First-principles data

La2Ge3Te5Se5 [No. 31] was studied in r²SCAN+rVV10, where its energy of formation equals -0.82 eV/atom.
Within r²SCAN+U, CsCuO2 [I41/amd] is found to have a volume of 22.2 Å³/atom. In experiments on CsCuO2 (Cmcm), the volume is 21.59 Å³/atom (diffraction).
Within r²SCANh, Al2Ga4P4S3 [No. 36] is found to have an energy of formation of -0.79 eV/atom.
Within Boltzmann equation in PET-MAD, on a structure that the potential relaxed and DFT didn't, Mo2CaO7 [No. 4] (temperature: 300) is found to have a mean width of the phonons, as a share of their frequency, at 300 K by the Boltzmann equation in a learned potential of 20.03 %.
NbY3O7 [No. 20] was studied in HSE06 hybrid DFT, where its calculated band gap equals 4.52 eV.
The (11-20) surface of MoZnGa3 [R-3m] was studied in r2SCAN meta-GGA, where its surface energy equals 0.70 J/m2.
NiWO4 [P-1] was studied in r²SCAN+U (remark: without LO-TO splitting), where its top optical phonon equals 969 cm-1. In the lab, NiWO4 (P2/c) shows a highest zone-centre phonon of 887 cm⁻¹ (powder, Raman scattering).
The (111) facet of Ga4ZnTaHfGe [No. 25] was studied in r2SCAN meta-GGA, where its surface energy equals 1.48 J/m2.
Within r²SCAN with independent particles and HSE06's gap, at long wavelengths, TcLaO5 [No. 129] is found to have a long-wave birefringence by independent particles of 0.104 and a long-wave refractive index by independent particles of 2.08.
Within r²SCAN, from the optical spectrum, W5Al12N13 [No. 119] is found to have a plasma energy of the free electrons of 1.85 eV.
La2SrSi6ON10 [No. 100] was studied in first-order quasi-harmonic phonons in HSE06 (with r²SCAN's k-mesh correction), where its volume at 300 K with vibrations by HSE06 equals 12.61 Å³ per atom and its share of the positive part of the expansion at 300 K that modes with a negative Grüneisen parameter cancel, by HSE06 equals 3 %.
Within r2SCAN meta-GGA, HfTiO4 [I-4m2] is found to have an energy of formation of -3.52 eV/atom. In experiments on HfTiO4 (orthorhombic alpha-PbO2 type, disordered, Pbcn), the formation enthalpy is -2034 kJ/mol (powder, 298 K, oxide-melt solution calorimetry with tabulated oxide enthalpies).
Er4Pt3Ga [Pmm2] was studied in r²SCAN with the coupling to phonons, where its Sommerfeld coefficient γ in r2SCAN equals 15.30 mJ/(mol K²).
gallium selenide [No. 12] was studied in HSE06 hybrid DFT, where its calculated least direct gap equals 2.16 eV and its calculated band gap with spin-orbit coupling equals 2.14 eV. Experimentally, GaSe (hexagonal layered) has a smallest direct gap of 2.2 eV. Experimentally, GaSe (phase not stated) has a band gap of 2.0 eV.
RuC2O2F2 [Cmce] was studied in optB86b-vdW, where its density equals 2.88 g/cm³ and its energy above competing phases equals 259 meV/atom.
Within AMSET without the carriers' screening of phonons (r²SCAN's bands fitted to HSE06's, with spin-orbit coupling), ZnMg5Sb2As2 [No. 156] (temperature: 300, bands: hse06, carriers: electrons, doping: 19) is found to have a mobility of electrons at 300 K by AMSET of 164 cm²/(V s), a mobility of electrons at 300 K by AMSET along the second-best axis of 175 cm²/(V s), a share of polar phonons in the pure crystal's scattering of electrons at 300 K of 92 %, a rate at which polar phonons scatter electrons in the pure crystal at 300 K of 43.8 per ps, a mobility with 10¹⁹ electrons per cm³ at 300 K by AMSET of 130 cm²/(V s) and a conductivity with 10¹⁹ electrons per cm³ at 300 K by AMSET of 208 S/cm.